At the HSE06 level, Zn2Cd4Se3Te3 (space group No. 8) shows a ρ of 5.547 g cm⁻³, a mean nearest-neighbour (NN) spacing of 2.595 Å, an a of 7.615 Å, a b-axis lattice constant of 13.20 Å, a c-axis lattice parameter of 7.586 Å and a conventional-cell β of 109.5 deg. According to r²SCAN, SnO2 (space group No. 62) has a ρ of 7.144 g cm⁻³, a mean nearest-neighbour (NN) spacing of 2.098 Å, an a of 7.807 Å, a b-axis lattice constant of 3.338 Å, a c-axis lattice parameter of 5.376 Å and an avg. NN distance at the Sn site (7 neighbors) of 2.146 Å. In experiments on SnO2 (P42/mnm), the density is 6.99 g/cm³. At the r²SCAN level, CuHg2InS4 (space group Cm) shows a ρ of 6.233 g cm⁻³, a mean nearest-neighbour (NN) spacing of 2.407 Å, an a of 15.09 Å, a b-axis lattice constant of 4.039 Å, a c-axis lattice parameter of 6.961 Å and a conventional-cell β of 117.3 deg. At the r²SCAN level, rhombohedral BaTiO3 (space group R3m) shows a ρ of 5.944 g cm⁻³, a mean nearest-neighbour (NN) spacing of 2.053 Å, an a of 5.680 Å, a c-axis lattice parameter of 6.994 Å and a shortest distance between titanium and a neighbouring atom of 1.872 Å. Experimentally, BaTiO3 (R3m) has a = 5.657, c = 6.957 Å (diffraction). Experimentally, BaTiO3 (P4mm) has a density of 6.017 g/cm³ (theoretical (fully dense) density). At the r²SCAN level, InCdBi (space group No. 62) shows a ρ of 8.687 g cm⁻³, a mean nearest-neighbour (NN) spacing of 3.128 Å, an a of 9.567 Å, a b-axis lattice constant of 3.232 Å, a c-axis lattice parameter of 10.79 Å and an avg. NN distance at the Cd site (10 neighbors) of 3.274 Å. At the PBEsol level, HfFeCu4 (space group No. 216) shows a ρ of 10.52 g cm⁻³, a mean nearest-neighbour (NN) spacing of 2.517 Å, an a of 6.757 Å and an avg. NN distance at the Cu site (6 neighbors) of 2.389 Å. According to r²SCAN, NiO (space group Fm-3m) (-0.8% biaxial strain in the (001) plane) (remark: not the ground state) has a ρ of 6.820 g cm⁻³, a mean nearest-neighbour (NN) spacing of 2.078 Å, a distance from nickel to the closest atom in its first coordination shell of 2.078 Å, a maximum first-shell Ni–neighbour separation r_max of 2.106 Å and a lattice strain perpendicular to the (001) planes of 0.554 %. Experimentally, unstrained NiO (Fm-3m) has a density of 6.81 g/cm³. According to r²SCAN, BaNbAs2 (space group No. 166) has a ρ of 6.387 g cm⁻³, a mean nearest-neighbour (NN) spacing of 2.815 Å, an a of 3.925 Å, a c-axis lattice parameter of 22.22 Å and an avg. NN distance at the As site (3 neighbors) of 2.687 Å. According to HSE06, CsK2MnSe4 (space group No. 121) has a ρ of 3.190 g cm⁻³, a mean nearest-neighbour (NN) spacing of 2.701 Å, an a of 8.180 Å, a c-axis lattice parameter of 9.056 Å and an average Se-site bond length (first coordination sphere) of 2.280 Å. At the r²SCAN level, Ca2PdAu3Al2 (space group P3m1) shows a ρ of 8.398 g cm⁻³, a mean nearest-neighbour (NN) spacing of 2.741 Å, an a of 4.424 Å, a c-axis lattice parameter of 9.701 Å and an avg. NN distance at the Al site (6 neighbors) of 2.643 Å. According to r²SCAN, V2WCr2 (space group R-3m) has a ρ of 9.980 g cm⁻³, a mean nearest-neighbour (NN) spacing of 2.546 Å, an a of 4.168 Å, a c-axis lattice parameter of 12.93 Å and an avg. NN distance at the Cr site (8 neighbors) of 2.559 Å. At the r²SCAN level, Hf2TiRu (space group No. 123) shows a ρ of 11.50 g cm⁻³, a mean nearest-neighbour (NN) spacing of 2.834 Å, an a of 3.224 Å, a c-axis lattice parameter of 7.030 Å and an avg. NN distance at the Ti site (14 neighbors) of 3.124 Å. At the r²SCAN level, Sr2AgBi (space group No. 123) (input structure: variant 2 in space group P4/mmm) shows a ρ of 6.296 g cm⁻³, a mean nearest-neighbour (NN) spacing of 3.483 Å, an a of 5.561 Å, a c-axis lattice parameter of 4.196 Å and a shortest distance between bismuth and a neighbouring atom of 3.483 Å. According to r²SCAN, MgLu2B6 (space group No. 191) (ordered P6/mmm structure with 33% unlike-atom pairs) has a ρ of 7.599 g cm⁻³, a mean nearest-neighbour (NN) spacing of 2.087 Å, an a of 5.518 Å and a c-axis lattice parameter of 7.279 Å. According to r²SCAN, YAsO4 (space group No. 14) has a ρ of 5.736 g cm⁻³, a mean nearest-neighbour (NN) spacing of 1.866 Å, an a of 5.189 Å, a b-axis lattice constant of 4.978 Å, a c-axis lattice parameter of 5.179 Å and a conventional-cell β of 99.60 deg. In the lab, YAsO4 (chernovite, I41/amd) shows a density of 4.87 g/cm³. At the PBEsol level, MoTlOF2 (space group No. 74) (ordered Imma structure) shows a ρ of 8.202 g cm⁻³, a mean nearest-neighbour (NN) spacing of 2.199 Å, an a of 5.716 Å, a b-axis lattice constant of 8.776 Å and a c-axis lattice parameter of 5.720 Å. At the r²SCAN level, AgNi2Sn4 (space group No. 166) shows a ρ of 8.358 g cm⁻³, a mean nearest-neighbour (NN) spacing of 2.638 Å, an a of 4.237 Å, a c-axis lattice parameter of 26.84 Å and an avg. NN distance at the Ni site (8 neighbors) of 2.657 Å. According to r²SCAN, La3RhAl3Sn2 (space group No. 189) has a ρ of 6.245 g cm⁻³, a mean nearest-neighbour (NN) spacing of 2.897 Å, an a of 7.526 Å, a c-axis lattice parameter of 4.542 Å and an avg. NN distance at the Al site (6 neighbors) of 2.869 Å. At the r²SCAN level, Ta8V (space group I4/mmm) shows a ρ of 15.69 g cm⁻³, a mean nearest-neighbour (NN) spacing of 2.805 Å, an a of 9.838 Å, a c-axis lattice parameter of 3.278 Å and an avg. NN distance at the V site (8 neighbors) of 2.783 Å. At the r²SCAN level, W2IrCo2Si4 (space group P3m1) shows a ρ of 10.02 g cm⁻³, a mean nearest-neighbour (NN) spacing of 2.366 Å, an a of 3.959 Å, a c-axis lattice parameter of 9.648 Å and an avg. NN distance at the Ir site (8 neighbors) of 2.483 Å. According to rev-vdW-DF2, SnSbF5 (space group No. 1) has a ρ of 4.931 g cm⁻³, a mean nearest-neighbour (NN) spacing of 2.128 Å, an a of 6.045 Å, a b-axis lattice constant of 6.320 Å, a c-axis lattice parameter of 7.146 Å and an avg. NN distance at the Sn site (3 neighbors) of 2.274 Å. According to r²SCAN+D3(BJ), VTiSe3Te (space group No. 6) has a ρ of 5.700 g cm⁻³, a mean nearest-neighbour (NN) spacing of 2.538 Å, an a of 6.161 Å, a b-axis lattice constant of 3.481 Å, a c-axis lattice parameter of 6.294 Å and a conventional-cell β of 90.46 deg. At the r²SCAN level, ZnIrBr6 (space group No. 147) shows a ρ of 5.749 g cm⁻³, a mean nearest-neighbour (NN) spacing of 2.519 Å, an a of 6.394 Å and a c-axis lattice parameter of 18.04 Å. At the HSE06 level, CaMgZn2Se4 (space group No. 1) shows a ρ of 3.888 g cm⁻³, a mean nearest-neighbour (NN) spacing of 2.514 Å, an a of 7.983 Å, a b-axis lattice constant of 8.033 Å and a c-axis lattice parameter of 8.684 Å.